DFT results

compound, symmetry, system, method, result, experiment
MoSi2-type OsAl₂, -, -, DFT (r2SCAN), density 9.79 g/cm³; energy above competing phases -98 meV/atom; cohesive energy 5.73 eV/atom, -
CuHgO₂, P2₁/c, -, DFT (r2SCAN), density 9.41 g/cm³; energy above competing phases 42 meV/atom; cohesive energy 3.05 eV/atom, -
ScIr₃, P4/mmm, -, DFT (r2SCAN), volume 15.1 Å³/atom, -
BiCuS₂, R3̄m, -, hybrid DFT (HSE06), calculated band gap 1.02 eV, BiCuS2 (Pnma): band gap 1.65 eV (approximate value)
LuFeNi₄, P6̄m2, -, DFT (r2SCAN), volume 13.3 Å³/atom, -
VCuZn₂Ga₂, P4/mmm, -, DFT (r2SCAN), density 7.79 g/cm³; energy above competing phases 76 meV/atom; cohesive energy 2.98 eV/atom; states at Fermi level 0.25 per eV per atom, -
EuNi₂Ge₂, I4/mmm, -, DFT (r2SCAN), formation energy -0.60 eV/atom, -
KNaCr₂F₆, P2₁, -, DFT-PBE, volume 14.8 Å³/atom, -
Li₂LaTa₂O₇, I4/mmm, -, DFT (r2SCAN), volume 12.0 Å³/atom, volume 12.25 Å³/atom (diffraction)
CaBeSiO₄, P1, -, "r2SCAN+U, at the excited state's structure", depth of Eu²⁺'s 5d level below the conduction band 0.77 eV, -
Ba₃AsAt₃, P2₁/m, -, hybrid DFT (HSE06), calculated band gap 2.18 eV, -
Rb2Mg2AsP, P-6m2, -, r2SCAN+rVV10, density 2.96 g/cm³; energy above competing phases 160 meV/atom; cohesive energy 2.64 eV/atom, -
BaMgCo₄O₇, Imm2, -, r2SCAN+U, calculated least direct gap 1.28 eV, -
PtICl, C2/c, -, hybrid DFT (HSE06), calculated band gap 1.77 eV, -
KBe₂(BO₃)F₂, R32, -, "r2SCAN+rVV10, Reuss's bound at 300 K", Reuss bulk modulus at 300 K by r2SCAN 25.7 GPa, bulk modulus 32 GPa (synchrotron powder XRD to 9.7 GPa)
NaLiLu2O4, P2/c, -, hybrid DFT (HSE06), volume 12.4 Å³/atom, -
Fe₂Se₃, Pmmn, -, DFT-PBE, largest atomic moment 2.54 μB; magnetisation 0.00 T; size of the spin polarisation at Fermi level 0.0 %; lead of parallel spins over the best other order -185 meV per magnetic atom, -
TlVCl₂F, Cmcm, -, r2SCAN+rVV10, magnetic moment 0.00 μB/atom, -
Li2FeInO4, I-4m2, -, r2SCAN+U, formation energy -1.96 eV/atom, -
Rb₂K₂O(O₂), Pmmm, -, G0W0 from HSE06, least direct gap by G0W0 from HSE06 4.33 eV; excess of the least direct gap over the band gap by G0W0 from HSE06 0.16 eV, -
Ta₂Os, C2/m, -, DFT-PBE, density 18.19 g/cm³; energy above competing phases 43 meV/atom; cohesive energy 8.51 eV/atom; states at Fermi level 0.59 per eV per atom, -
CoSiTe₃, R3̄, -, r2SCAN+rVV10, formation energy -0.12 eV/atom, -
ReP₂, Pnnm, spin-restricted, DFT-PBE, formation energy -0.32 eV/atom, -
ThPSe, P4/nmm, -, DFT (r2SCAN), formation energy -1.64 eV/atom, -